Calculated properties

Q: What does RPBE give for Pt3NiGeSi3 (space group Pm) (-2% uniaxial strain along [100])?
A: The density of electronic states g(E) within roughly 0.2 eV on either side of the Fermi level is 0.285 states/eV per atom.

Task: estimate the GGA-PBEsol result for face-centered cubic Ir (P = 12 GPa).
Answer: density of electronic states g(E) within roughly 0.2 eV on either side of the Fermi level 0.868 states/eV per atom and avg. Fermi velocity vF 8.280 10⁵ m/s

Q: What does PW91 give for tetrataenite (FeNi) ((001) in-plane biaxial strain of -0.5%)?
A: The density of electronic states g(E) within roughly 0.2 eV on either side of the Fermi level is 0.631 states/eV per atom, the avg. Fermi velocity vF is 4.536 10⁵ m/s, the spin polarization around the Fermi energy is -40.40 % and the largest atomic spin magnetic moment is 2.658 Bohr magnetons.
Measurements on unstrained FeNi (alloy, Fm-3m) find an ordered moment of 2.6 μB (for Fe, neutron diffuse scattering).

Task: estimate the AM05 result for ScMn2Sb2 (space group P-3m1).
Answer: density of electronic states g(E) within roughly 0.2 eV on either side of the Fermi level 0.804 states/eV per atom and largest atomic spin magnetic moment 3.361 Bohr magnetons

Q: What does GGA-PBE give for cubic FeCo (space group Pm3̄m, cubic)?
A: The density of electronic states g(E) within roughly 0.2 eV on either side of the Fermi level is 0.643 states/eV per atom, the avg. Fermi velocity vF is 3.743 10⁵ m/s, the spin polarization around the Fermi energy is -54.25 %, the largest atomic spin magnetic moment is 2.857 Bohr magnetons and the energy relative to the P6̄m2 phase is -307.6 meV/atom.
In the lab, it shows an ordered moment of 2.9 μB (for Fe).

Task: estimate the WC result for Nb2NAsO (space group P2/m) (at 4 GPa).
Answer: density of electronic states g(E) within roughly 0.2 eV on either side of the Fermi level 0.512 states/eV per atom

Task: estimate the GGA-PBEsol result for Co4Ag (space group C2) (+6.75% shear strain between [100] and [010]).
Answer: density of electronic states g(E) within roughly 0.2 eV on either side of the Fermi level 1.003 states/eV per atom, spin polarization around the Fermi energy -68.11 %, largest atomic spin magnetic moment 1.680 Bohr magnetons, strain-induced change in total energy 10.72 meV/atom and stress in shear 4.164 GPa

Q: What does DFT-LDA give for trigonal In₂AgNiPd (space group P3m1, trigonal) ((0001) in-plane biaxial strain of -0.75%)?
A: The density of electronic states g(E) within roughly 0.2 eV on either side of the Fermi level is 0.516 states/eV per atom.

Task: estimate the WC result for tetragonal VTi₂C₂N (space group I4mm, tetragonal).
Answer: density of electronic states g(E) within roughly 0.2 eV on either side of the Fermi level 0.420 states/eV per atom

Task: estimate the GGA-PBE result for cubic Ir₂Ca (space group Fd3̄m, cubic) (lattice fixed to that of SrIr₂).
Answer: density of electronic states g(E) within roughly 0.2 eV on either side of the Fermi level 1.097 states/eV per atom

Task: estimate the GGA-PBE result for A15 Cr₃Ge ((001) in-plane biaxial strain of +2%, no out-of-plane cell relaxation).
Answer: density of electronic states g(E) within roughly 0.2 eV on either side of the Fermi level 0.828 states/eV per atom, strain-induced change in total energy 14.61 meV/atom and mean in-plane stress (negative in compression) 10.08 GPa

Q: What does GGA-PBE give for V2CB (space group P4/mmm)?
A: The density of electronic states g(E) within roughly 0.2 eV on either side of the Fermi level is 0.464 states/eV per atom and the avg. Fermi velocity vF is 3.688 10⁵ m/s.

Q: What does GGA-PBE give for B2 TiRu (space group Pm3̄m, cubic)?
A: The density of electronic states g(E) within roughly 0.2 eV on either side of the Fermi level is 0.257 states/eV per atom, the avg. Fermi velocity vF is 7.063 10⁵ m/s, the Voigt–Reuss–Hill shear modulus is 109.1 GPa, the modulus of elasticity (Hill average) is 279.9 GPa, the elastic tensor component C11 is 416.6 GPa and the elastic tensor component C12 is 114.2 GPa.

Q: What does vdW-DF-cx give for orthorhombic WHfSi₄ (space group Amm2, orthorhombic) (lattice fixed to that of TiWSi₄)?
A: The density of electronic states g(E) within roughly 0.2 eV on either side of the Fermi level is 0.427 states/eV per atom.

Task: estimate the GGA-PBEsol result for CrB (space group Cmcm) (-2% uniaxial strain along [010]).
Answer: density of electronic states g(E) within roughly 0.2 eV on either side of the Fermi level 0.667 states/eV per atom, avg. Fermi velocity vF 3.412 10⁵ m/s, strain-induced change in total energy 5.948 meV/atom and tension-positive uniaxial stress -11.87 GPa

Task: estimate the GGA-PBE result for a sheet of HfSeTe.
Answer: density of electronic states g(E) within roughly 0.2 eV on either side of the Fermi level 0.169 states/eV per atom

Task: estimate the GGA-PBEsol result for tetragonal ordered W₀.₈Mo₀.₂ (space group I4/m, tetragonal).
Answer: density of electronic states g(E) within roughly 0.2 eV on either side of the Fermi level 0.487 states/eV per atom

Q: What does GGA-PBEsol give for tetragonal Hg₂Cu₂N (space group P4/mmm, tetragonal) (remark: doubtful: it relaxed to a cell whose proportions differ from the given one's by over 8%)?
A: The density of electronic states g(E) within roughly 0.2 eV on either side of the Fermi level is 0.308 states/eV per atom.

Task: estimate the GGA-PBE result for tetragonal SnEuO₂Cl₂ (space group P4mm, tetragonal) (remark: doubtful).
Answer: density of electronic states g(E) within roughly 0.2 eV on either side of the Fermi level 0.519 states/eV per atom and spin polarization around the Fermi energy 66.72 %

Q: What does DFT-LDA give for orthorhombic Pt₃SnS₄ (space group Pmmm, orthorhombic)?
A: The density of electronic states g(E) within roughly 0.2 eV on either side of the Fermi level is 0.188 states/eV per atom.

Task: estimate the rVV10 result for Na2ScBiSb (space group P4/nmm).
Answer: density of electronic states g(E) within roughly 0.2 eV on either side of the Fermi level 0.784 states/eV per atom

Task: estimate the GGA-PBEsol result for rhombohedral CoRu (space group R3̄m, rhombohedral) (shear strain of +3.38% between the [112̄0] and [0001] directions) (remark: not the ground state).
Answer: density of electronic states g(E) within roughly 0.2 eV on either side of the Fermi level 1.379 states/eV per atom, avg. Fermi velocity vF 4.051 10⁵ m/s, spin polarization around the Fermi energy -8.04 %, largest atomic spin magnetic moment 0.928 Bohr magnetons, strain-induced change in total energy 6.419 meV/atom and stress in shear 5.095 GPa

Q: What does GGA-PBE give for monoclinic NiPd₃Ge₂Si₂ (space group Pm, monoclinic) (uniaxial strain ∥ [100]: -1.5%)?
A: The density of electronic states g(E) within roughly 0.2 eV on either side of the Fermi level is 0.322 states/eV per atom, the strain-induced change in total energy is 1.817 meV/atom and the tension-positive uniaxial stress is -2.405 GPa.

Task: estimate the GGA-PBE result for RhCu3 (space group Cmme).
Answer: density of electronic states g(E) within roughly 0.2 eV on either side of the Fermi level 0.740 states/eV per atom

Q: What does DFT-LDA give for Pt2Mo-type Ni₂V (+2% [100] uniaxial strain, lateral dimensions fixed)?
A: The density of electronic states g(E) within roughly 0.2 eV on either side of the Fermi level is 0.866 states/eV per atom and the avg. Fermi velocity vF is 3.446 10⁵ m/s.

Task: estimate the DFT-LDA result for cubic NiFe₃ (space group Fm3̄m, cubic) (P = 6 GPa).
Answer: density of electronic states g(E) within roughly 0.2 eV on either side of the Fermi level 1.310 states/eV per atom, avg. Fermi velocity vF 1.871 10⁵ m/s, spin polarization around the Fermi energy -55.82 % and largest atomic spin magnetic moment 2.545 Bohr magnetons

Q: What does r²SCAN give for orthorhombic PtIrGe₂ (space group Pmc2₁, orthorhombic) ((010) in-plane biaxial strain of -2.4%)?
A: The density of electronic states g(E) within roughly 0.2 eV on either side of the Fermi level is 0.146 states/eV per atom.

Task: estimate the DFT-LDA result for monoclinic NiTi₃Si₄ (space group Pm, monoclinic) (+1.5% [001] uniaxial strain, lateral dimensions fixed).
Answer: density of electronic states g(E) within roughly 0.2 eV on either side of the Fermi level 0.521 states/eV per atom, strain-induced change in total energy 1.789 meV/atom and tension-positive uniaxial stress 2.557 GPa

Q: What does GGA-PBEsol give for orthorhombic SnNi₂Ag (space group Pmm2, orthorhombic)?
A: The density of electronic states g(E) within roughly 0.2 eV on either side of the Fermi level is 0.597 states/eV per atom.

Task: estimate the r²SCAN result for HCoSe2 (space group Cmcm) (at 5 GPa).
Answer: density of electronic states g(E) within roughly 0.2 eV on either side of the Fermi level 0.298 states/eV per atom

Task: estimate the GGA-PBEsol result for tetragonal AgHf₂ (space group I4/mmm, tetragonal).
Answer: density of electronic states g(E) within roughly 0.2 eV on either side of the Fermi level 0.418 states/eV per atom, avg. Fermi velocity vF 4.717 10⁵ m/s, free-carrier plasma energy averaged over all directions 3.755 eV, free-carrier plasma energy in the ab plane 3.703 eV, c-axis Drude plasma frequency 3.857 eV and direction-averaged ρλ 18.70 10⁻¹⁶ Ω m²

Task: estimate the GGA-PBEsol result for hexagonal Ti₄TaN₅ (space group P6̄m2, hexagonal) (remark: doubtful).
Answer: density of electronic states g(E) within roughly 0.2 eV on either side of the Fermi level 0.671 states/eV per atom and largest atomic spin magnetic moment 0.334 Bohr magnetons